DFT results

[GGA-PBE] beta-Nb2N in P-31m: DOS near EF (about ±0.2 eV) = 0.388 states/eV per atom
[r²SCAN] YNi2Si2 in I4/mmm, -1% uniaxial strain along [001]: DOS near EF (about ±0.2 eV) = 0.555 states/eV per atom
[GW (G0W0 from PBE)] InGa2P3 in P3m1, -2% uniaxial strain along [0001]: computed band-gap energy = 1.76 eV
[PBE+D3(BJ)] BiInTa2Se8 in P2, at 0.5 GPa: distance from Bi to its farthest first-shell neighbor = 2.923 angstrom, volume change = -1.420 %
[HSE06@PBE] InGa2N3 in I-4m2, +2% biaxial strain in the (001) plane, other dimensions held: computed band-gap energy = 1.58 eV
[PET-MAD-S 1.6 (machine-learned potential)] HfZr4CN4 in R3m, -3% biaxial strain in the (0001) plane: volume per atom = 11.8 Å3/atom
[GGA-PBEsol] InGa2Al2As5 in Cm: volume per atom = 24.4 Å3/atom
[MACE-MPA-0 (machine-learned potential)] RuNbO4 in Cmmm (remark: without LO-TO splitting): maximum zone-center phonon frequency (no LO-TO splitting) = 608 cm⁻¹
[WC] TlBiSe2 in R-3m: volume per atom = 28.7 Å3/atom
[GGA-PBEsol] Ta3CN2 in Imm2, +1.12% shear strain between [001] and [100]: DOS near EF (about ±0.4 eV) = 0.229 states/eV per atom, E(ε) − E(0) = 0.792 meV per atom, shear stress = 1.987 GPa
[GGA-PBE] FeSe in P63/mmc, no spin: DOS near EF (about ±0.4 eV) = 1.121 states/eV per atom
[LAK] WSnS4 in P-6m2 (remark: doubtful: it includes the strain energy of another functional's geometry): E_f = -0.41 eV per atom
[PET-OMat-S (machine-learned potential)] cubic SrTiO3, +1% biaxial strain in the (001) plane: volume per atom = 12.4 Å3/atom; vs experiment: unstrained SrTiO3 (Pm-3m): volume 11.91 Å³/atom (diffraction)
[GW (G0W0 from PBE)] B1 AlN, -1.5% biaxial strain in the (110) plane: computed Eg^dir = 7.409 eV; vs experiment: AlN (F-43m): smallest direct gap 5.93 eV (film, spectroscopic ellipsometry)
[GW (G0W0 from LDA)] Mg2Br3I in P3m1, at 1 GPa: computed Eg^dir = 4.741 eV
[GGA-PBEsol] Ta3W2C5 in R-3m, at 2 GPa: volume per atom = 10.6 Å3/atom
[LDA] Ta2Mo2Se5Te3 in P3m1: maximum spin magnetic moment on a single atom = 0.001 μB
[GGA-PBEsol] Mg2ZrSnO6 in P4/mmm (remark: doubtful): hole effective mass (harmonic mean over directions) = 1.444 m₀
[r²SCAN] K2WCl6 in Fm-3m, +0.5% biaxial strain in the (001) plane: DOS near EF (about ±0.2 eV) = 1.157 states/eV per atom, E(ε) − E(0) = 0.063 meV per atom, average in-plane stress (σxx + σyy)/2 (tensile > 0) = 0.111 GPa
[PBE+U] VBr2 in P-3m1 (remark: not the ground state): maximum spin magnetic moment on a single atom = 2.645 μB
[GGA-PBEsol] Al4PAs2Sb in Pmm2: volume per atom = 23.7 Å3/atom
[CHGNet 0.3.0 (machine-learned potential)] Na2CrFeF6 in C2/m, -2% biaxial strain in the (001) plane: volume per atom = 12.1 Å3/atom
[PBE+U] SrCr2Nb2O9 in Cmc21: E_f = -2.79 eV per atom
[LDA] Zr4SSe7 in C2: me* = 0.98 m₀
[HSE06@PBE] hexagonal La2O3 in P-3m1, +2.25% biaxial strain in the (0001) plane, other dimensions held: computed band-gap energy = 5.57 eV; vs experiment: unstrained La2O3 (P-3m1): band gap 6.0 eV
[GGA-PBEsol] wurtzite CdSe in P63mc: single-crystal elastic constant C33 = 82.18 GPa, single-crystal elastic constant C44 = 12.68 GPa, νH = 0.370, polycrystalline longitudinal sound velocity = 3.574 km s⁻¹, isotropic aggregate VS = 1.623 km s⁻¹, Debye characteristic temperature from elastic data = 178.8 K; vs experiment: C33 83.55 GPa (hexagonal, single crystal, 298 K), C44 13 GPa (hexagonal, 298 K, ultrasound), Poisson's ratio 0.37, longitudinal speed of sound 3.57 km/s (single crystal, low temperature, resonant Brillouin scattering), transverse speed of sound 1.54 km/s (300 K), Debye temperature 182 K
[GGA-PBEsol] HfTiGeSi3 in C2, +1% uniaxial strain along [100]: computed band-gap energy = 0.00 eV
[GGA-PBE] VSSe in P63mc, on the lattice of SnSSe: magnetization M = 0.36 μB per atom
[GGA-PBE] MnCoGeSi11 in P21: lattice parameter a = 6.434 angstrom, b = 4.914 angstrom, cell length c = 13.41 angstrom, lattice parameter β (conventional cell) = 90.20 °
[GGA-PBE] LiV2O4 in P21/m, -4.5% uniaxial strain along [001], other dimensions held: DOS near EF (about ±0.4 eV) = 0.509 states/eV per atom, spin polarisation in the vicinity of the Fermi level = 90.41 %, maximum spin magnetic moment on a single atom = 1.114 μB
[GGA-PBE] Ba2ZrTiO6 in Fm-3m, +4.5% biaxial strain in the (001) plane: calculated density = 5.678 g cm⁻³, mean nearest-neighbor separation = 2.223 angstrom, smallest first-neighbour distance of oxygen = 1.933 angstrom, distance from O to its farthest first-shell neighbor = 2.193 angstrom, out-of-plane strain ε⊥ for the (001) orientation = -2.464 %
[r²SCAN] Ag3CuAu2Sn2 in Amm2: computed band-gap energy = 0.00 eV